Computed values

At the DFT-r2SCAN level, Ba2Ir2Pt2B [Imm2] shows a mass per unit volume of 12.19 g/cm3, an E_coh of 5.68 eV/atom and a density of states at the Fermi energy of 0.50 per eV per atom.

According to r2SCAN+rVV10, In₃Cs₂Br₉ [No. 150] has a magnetization M of 0.00 μB/atom.

According to DFT-r2SCAN, AlEuLi₂O₄ [No. 121] has a mass per unit volume of 5.09 g/cm3, a formation energy with respect to competing phases of 55 meV per atom and an E_coh of 5.32 eV/atom.

According to DFT-r2SCAN, Ni₃W₂B [No. 194] (spin-restricted) has a modulus of rigidity of 117 GPa and an E of 311 GPa.

At the DFT-PBE level, LaRbO₂ [No. 166] shows a magnetization M of 0.00 μB/atom.

According to r2SCAN+rVV10, RbGeBr3 [Imma] has a magnetization M of 0.00 μB/atom.

According to DFT-r2SCAN, Sn₃Ti₅Si [No. 193] has a mass per unit volume of 6.45 g/cm3, an E_coh of 4.74 eV/atom and a density of states at the Fermi energy of 0.651 per eV per atom.

At the DFT-r2SCAN level, RbNiFeCl6 [P312] shows a CBM spin splitting of 4.04 eV.

At the r2SCAN+rVV10 level, Eu₂PO₃N [No. 164] shows a volume of 14.2 Å³ per atom.

At the DFT-r2SCAN level, Zn₅Ba₃Li [No. 43] shows a volume of 29.4 Å³ per atom.

At the HSEsol level, InLuN₂ [No. 26] shows a calculated electronic band gap of 2.16 eV.

According to DFT-PBE, Co₄MgY [No. 216] has a largest atomic magnetic moment of 1.39 Bohr magnetons, a magnetisation μ0M of 0.65 T, an absolute value of the spin polarization at EF of 82 % and a min(E_non-FM) − EFM of 47 meV per magnetic atom. In the lab, it shows an ordered moment of 1 μB (for Co, spontaneous magnetization per Co atom).

At the DFT-r2SCAN level, Sr6CdPb2 [P-62m] shows a mass per unit volume of 4.86 g/cm3, a formation energy with respect to competing phases of 76 meV per atom and an E_coh of 2.42 eV/atom.

According to PBEsol+DMFT at 600 K with a fixed double counting, paramagnetic, CoTe [No. 194] (double counting: fixed, kelvin: 600) has a gap in the paramagnetic DMFT spectral function of 0.0 eV, a DMFT mass renormalization of 2.3, a γ per formula unit (DMFT) of 10.0 mJ/(mol K²), a largest persistent on-site moment along one axis in the paramagnetic DMFT solution of 0.7 Bohr magnetons and a largest single-axis instantaneous local moment from dynamical mean-field theory of 1.51 Bohr magnetons.

According to r2SCAN+U, AlFeK₂O₄ [No. 7] has a magnetization M of 0.00 μB/atom.

According to r2SCAN+rVV10, wurtzite CdS [P63mc] has a magnetization M of 0.00 μB/atom.

According to DFT-r2SCAN, CoRhO2 [R-3m] has a bulk elastic modulus of 255 GPa.

According to r2SCAN+U+rVV10, FeOHBr [No. 12] has a mass per unit volume of 4.31 g/cm3 and a formation energy with respect to competing phases of -46 meV per atom.

At the DFT-PBE level, Au2MnSn [Fm-3m] shows a formation energy of -0.01 eV/atom.

At the HSE06+D3 level, TiCu₃Te₂ [No. 166] shows a magnetization M of 0.13 μB/atom.

According to r2SCAN+rVV10, HfSCl [No. 59] (spin-restricted) has a calculated electronic band gap of 0.00 eV.

At the r2SCAN+rVV10 level, NdKTe₄ [No. 125] shows a volume of 34.8 Å³ per atom. As measured, it has a volume of 34.78 Å³/atom (diffraction).

According to DFT-HSE06, HfO₂HCl [No. 11] has a formation energy of -2.41 eV/atom.

According to r2SCAN+U, NiCl₂ [No. 58] has a magnetization M of 0.00 μB/atom.

According to r2SCAN+rVV10, TaI₅ [No. 12] has a crystal lattice energy of 197.3 kJ/mol.

According to rev-vdW-DF2, Te2Br6 [C2/m] has a mass per unit volume of 4.27 g/cm3, a formation energy with respect to competing phases of 61 meV per atom and a density of states at the Fermi energy of 0.10 per eV per atom.

At the r2SCAN+rVV10 level, CsMgAsO4·6H2O [F-43m] shows a formation energy of -1.40 eV/atom.

According to r2SCAN+U+rVV10, FeK₂Br₄ [No. 2] has a mass per unit volume of 3.31 g/cm3 and a formation energy with respect to competing phases of 29 meV per atom.

At the r2SCAN+U level, Cr₂MnO₆ [No. 2] shows a largest atomic magnetic moment of 2.68 Bohr magnetons, a magnetisation μ0M of 0.92 T and a min(E_non-FM) − EFM of 19 meV per magnetic atom.

According to r2SCAN+D4, As₂Te₆Cl₄ [No. 5] has a formation energy of -0.34 eV/atom.

At the DFT-PBE level, Zr5Sn3Ge [P63/mcm] shows a magnetization M of 0.00 μB/atom.

According to DFT-r2SCAN, AlTiRh₂ [No. 225] has a magnetization M of 0.00 μB/atom.